Calculated properties

[r2SCAN+rVV10] TlScSe2 (space group P63/mmc): density = 6.53 g/cm³, energy above competing phases = 25 meV/atom, cohesive energy = 4.42 eV/atom
[r2SCAN meta-GGA] Zr6CoSb2 (space group #189): net magnetic moment = 0.00 μB/atom
[r2SCAN meta-GGA] Zr6TcBi2 (space group P-62m) (remark: the magnetic order is undecided): largest atomic moment = 0.13 μB, magnetisation = 0.03 T, size of the spin polarisation at Fermi level = 30 %, lead of parallel spins over the best other order = 3 meV per magnetic atom
[r2SCAN, for the best-conducting or the mean polarisation] K5As4 (space group #12): photon energy at which transitions between bands give an ε2 of 1 for the best-conducting or the mean polarisation = 0.71 eV, energy of the lowest plasmon for the best-conducting or the mean polarisation = 1.04 eV
[r2SCAN meta-GGA] ZnV2O6 (space group Pm) (remark: without LO-TO splitting): highest zone-center phonon frequency = 1049 cm-1; vs experimental value: ZnV2O6 (C2/m): highest zone-centre phonon 914 cm⁻¹ (powder, Raman)
[HSE06 hybrid DFT] Cs2CrSnBr6 (space group #123): theoretical least direct gap = 0.47 eV
[HSE06 hybrid DFT] CsLiCdSe2 (space group #119): theoretical band gap = 2.67 eV
[r2SCAN meta-GGA] LiReO4 (space group #88) (remark: without LO-TO splitting): highest zone-center phonon frequency = 993 cm-1